[GFN1-xTB (tight binding)] monoclinic Ge3PbC4 [Pm]: electronic DOS in a window of about ±0.2 eV centered on the Fermi energy = 0.304 states/eV per atom
[vdW-DF2] PbMgSe2 [Pmmn]: V/N = 32.9 Å³/atom
[DFT (PBEsol)] rhombohedral ordered InAs0.75Sb0.25 [R3m]: V/N = 29.8 Å³/atom
[HSE06+D3(BJ)] hexagonal TaNb2MoS8 [P-6m2] (remark: doubtful: it includes the strain energy of another functional's geometry): formation enthalpy = -1.17 eV/atom
[r²SCAN+D3(BJ)] GeF2O3S2 [P3121]: direction-averaged hole mass mh (harmonic mean) = 1.402 m_0
[MGGAC] orthorhombic AgH2OCl [Pmma], (001) in-plane biaxial strain of +2%: energy at which optical absorption first reaches 10 per micrometre = 4.735 eV, reflectivity R(λ = 589 nm) = 8.059 %, optical constant n at 589 nm = 1.793, k at 589 nm = 0.000, optical constant n at 193 nm = 1.931, k at 193 nm = 0.496
[DFT (PBEsol)] trigonal NaLi2LuP2 [P-3m1]: single-crystal elastic constant C13 = 19.59 GPa, single-crystal elastic constant C33 = 39.25 GPa, single-crystal elastic constant C44 = 53.71 GPa, Poisson's ratio from the Hill-averaged bulk and shear moduli = 0.108, polycrystalline P-wave velocity = 4.755 km s⁻¹, transverse acoustic velocity vT in polycrystalline form = 3.152 km s⁻¹
[BEEF-vdW] VZrS4 [I-4]: electronic DOS in a window of about ±0.2 eV centered on the Fermi energy = 0.535 states/eV per atom, spin polarization near the Fermi level = 99.96 %, largest local magnetic moment (spin contribution) = 0.922 μ_B
[M06-HF] tetragonal PbCdF4 [P4/mmm], at a pressure of 5 GPa: calculated energy gap = 11.77 eV
[r2SCAN meta-GGA] hexagonal Au6ZnGa [P-6m2]: electronic DOS in a window of about ±0.2 eV centered on the Fermi energy = 0.309 states/eV per atom
[r2SCAN meta-GGA] HfMoWN3 [Imm2], at 5 GPa: V/N = 11.0 Å³/atom
[r²SCAN-L] cubic antiperovskite Ca3GeO [Pm-3m], at a pressure of 2 GPa: V/N = 20.1 Å³/atom [lab value: Ca3GeO (Pm-3m) at ambient pressure: volume = 21.14 Å³/atom (diffraction)]
[TM] Ir4CuNi3 [P-1]: calculated energy gap = 0.00 eV
[DFT (PBEsol)] tetragonal WV2CN2 [I4/mmm]: bulk modulus B = 355 GPa
[r²SCAN+rVV10] rhombohedral Ge4OF6 [R3]: ρ = 3.276 g/cc, mean nearest-neighbour (NN) spacing = 1.901 angstrom, unit-cell parameter a = 7.749 angstrom, lattice parameter c = 12.29 angstrom, ⟨dNN⟩ (O site, 3-fold coordination) = 1.931 angstrom
[DFT-LDA] L12 TaRh3 [Pm-3m]: V/N = 13.9 Å³/atom [lab value: volume = 14.38 Å³/atom (diffraction)]
[vdW-DF2] gamma′-AlCo3, 120° spin configuration: electronic DOS in a window of about ±0.2 eV centered on the Fermi energy = 1.868 states/eV per atom, mean carrier speed at the Fermi energy = 1.659 10⁵ m/s, largest local magnetic moment (spin contribution) = 0.035 μ_B, ΔE with respect to the parallel-spin start = 53.01 meV per Co atom
[r2SCAN meta-GGA] orthorhombic WIrCo2 [Cmcm]: electronic DOS in a window of about ±0.2 eV centered on the Fermi energy = 0.486 states/eV per atom, spin polarization near the Fermi level = 11.62 %, largest local magnetic moment (spin contribution) = 0.943 μ_B
[r2SCAN meta-GGA] tetragonal Y2RuZnC [P4/mmm], (100) in-plane biaxial strain of -1%: calculated energy gap = 0.00 eV
[MACE-MPA-0 (machine-learned potential)] Ca2MgSbBi [Cmc21]: lowest zone-center optical phonon frequency (negative if imaginary) = 45.50 cm⁻¹
[r²SCAN+rVV10] monoclinic SnGe3Se3Te [Pm], [010]–[100] shear strain: +2.25%: calculated energy gap = 0.69 eV
[PET-MAD-S 1.6 (machine-learned potential)] trigonal Al3Ga3P2As4 [P3m1]: formation enthalpy = -0.55 eV/atom
[r2SCAN meta-GGA] orthorhombic Pt3CuZn4 [Cmcm]: mean nearest-neighbour (NN) spacing = 2.640 angstrom, unit-cell parameter a = 5.601 angstrom, b-axis lattice constant = 14.18 angstrom, lattice parameter c = 5.600 angstrom, mean first-shell distance at the Pt site = 2.734 angstrom
[r²SCAN+SOC] tetragonal PuGa [I4/mmm]: electronic DOS in a window of about ±0.2 eV centered on the Fermi energy = 1.277 states/eV per atom, largest local magnetic moment (spin contribution) = 5.192 μ_B, largest single-atom μ_orb (magnitude) = 1.558 μ_B